Calculated properties

According to PBE0@PBE, a (110) slab of zircon-type BNbO4 (slab thickness = 6.7 Å) has a calculated lowest direct bandgap of 5.492 eV.
At the LDA level, a 2D sheet of As2Se3 in C2/m (2L) shows a calculated lowest direct bandgap of 0.724 eV. In experiments on bulk As2Se3 (phase not stated), the smallest direct gap is 2.0 eV (single crystal, 300 K, optical absorption).
At the PBE+D3(BJ) level, a sheet of BiSb3S3Te3 in Cm (1 layer) shows a calculated lowest direct bandgap of 1.085 eV.
According to HSE06@PBE, a (11-20) slab of GaAlSb2 in R3m (slab thickness = 13.0 Å) has a calculated lowest direct bandgap of 1.388 eV.
At the HSE06 level, wurtzite CdS in P63mc shows a calculated lowest direct bandgap of 2.216 eV. Experiment gives CdS (P63mc) a band gap of 2.5 eV (wurtzite, bulk).
According to HSE06, a (110) slab of rutile HfO2 (slab thickness = 10.4 Å) has a calculated lowest direct bandgap of 4.563 eV. When bulk HfO2 (monoclinic, P21/c) is measured, the smallest direct gap is 5.61 eV (powder, 300 K, diffuse reflectance).
At the HSE06@PBE level, zinc-blende GaP in F-43m shows a calculated lowest direct bandgap of 2.437 eV. When GaP (F-43m) is measured, the smallest direct gap is 2.78 eV (zincblende, 300 K, at zone centre).
At the HSE06@PBE level, the (010) surface of SnSiO4 in Cmmm (12.9 Å film) shows a calculated lowest direct bandgap of 3.483 eV.
According to PBEsol, the (100) surface of rutile TiO2 in P42/mnm (11.5 Å film) has a calculated lowest direct bandgap of 2.084 eV. Experimentally, bulk TiO2 (rutile, P42/mnm) has a smallest direct gap of 3.2 eV.
According to PBE0@PBE, HfSnO4 in I41/amd has a calculated lowest direct bandgap of 4.838 eV.
At the HSE06@PBE level, a (010) slab of scotlandite (PbSO3) (slab thickness = 10.6 Å) shows a calculated lowest direct bandgap of 4.191 eV.
At the PBE level, a (001) slab of HfZrO4 in P21 (slab thickness = 5.3 Å) shows a calculated lowest direct bandgap of 3.078 eV.
According to MS2, Ga2PAs in Pmn21 has a calculated lowest direct bandgap of 1.183 eV. Experimentally, GaP0.5As0.5 (alloy, F-43m) has a smallest direct gap of 2.04 eV (polycrystal, 1e+17 carriers per cm³, 300 K, electroreflectance).
According to PBEsol+D3(BJ), LiO4I in I41/a has a calculated lowest direct bandgap of 1.860 eV.
At the HSE06@PBE level, a 2D sheet of W2Se3Te in Pmn21 (2L) shows a calculated lowest direct bandgap of 1.563 eV.
According to revPBE+D3(BJ), a (10-10) film of LiCl (about 14 Å thick, with Br for the outermost Cl) has a calculated lowest direct bandgap of 5.066 eV.